Calculated properties

PET-MAD-S 1.6 (machine-learned potential) run on NaNbO₃ (R3m, No. 160) finished: average volume per atom = 12.4 A^3/atom; vs experimental value: NaNbO3 (Pbcm): volume = 11.88 Å³/atom (diffraction)
PET-MAD-S 1.6 (machine-learned potential) run on ilmenite-type CaSnO₃, at 12 GPa finished: average volume per atom = 12.4 A^3/atom; vs experimental value: CaSnO3 (R-3) at ambient pressure: volume = 13.29 Å³/atom (diffraction)
PBE+D3(BJ) run on Nb₂Mo₂Se₅Te₃ (Pm, No. 6), +1.6% strain applied along the [001] axis finished: average volume per atom = 22.3 A^3/atom
MACE-MPA-0 (machine-learned potential) run on C-type Lu₂Si₂O₇ finished: average volume per atom = 12.7 A^3/atom; vs experimental value: volume = 12.51 Å³/atom (293 K, diffraction)
DFT-PBEsol run on ordered Sn₁.₅Ge₃.₅C (Cm, No. 8) finished: average volume per atom = 21.7 A^3/atom
SevenNet-l3i5 (machine-learned potential) run on Li₂AgSbBr₆ (Fm-3m, No. 225) finished: average volume per atom = 34.8 A^3/atom
DFT (r2SCAN) run on Ti₃NbSi₂Ge₂ (Pmmm, No. 47) finished: average volume per atom = 15.6 A^3/atom
DFT-PBE run on cubic perovskite SrFeO3 (Pm-3m), spins alternating (111) planes finished: average volume per atom = 11.5 A^3/atom
PET-OMAD-S (machine-learned potential) run on ScGaN2 (P4/mmm) finished: average volume per atom = 10.4 A^3/atom
PET-OMat-S (machine-learned potential) run on NiAs-type IrSn (P63/mmc), +4.5% uniaxial strain along [1-100] finished: average volume per atom = 20.1 A^3/atom; vs experimental value: unstrained IrSn (P63/mmc): volume = 19.05 Å³/atom (diffraction)
MACE-MPA-0 (machine-learned potential) run on HfCo2 (Fd-3m), -0.5% biaxial strain in the (001) plane finished: average volume per atom = 13.5 A^3/atom; vs experimental value: unstrained HfCo2 (Fd-3m): volume = 13.68 Å³/atom (diffraction)
DFT-PBEsol run on In₂GeSiO₇ (Cm, No. 8), +1.6% equibiaxial strain in (100) finished: average volume per atom = 12.6 A^3/atom
PBE+D3(BJ) run on antifluorite Mg2Sn (Fm-3m) finished: average volume per atom = 25.3 A^3/atom; vs experimental value: volume = 25.73 Å³/atom (diffraction)
PET-OMat-S (machine-learned potential) run on TaZrCN (P3m1, No. 156), -2.4% strain applied along the [1-100] axis finished: average volume per atom = 11.9 A^3/atom
DFT-PBE run on Pb₂TiSnO₆ (Pmm2, No. 25) finished: average volume per atom = 13.8 A^3/atom
DFT-PBE run on ordered Mg₀.₅Zn₀.₅O (P4/nmm, No. 129) finished: average volume per atom = 9.9 A^3/atom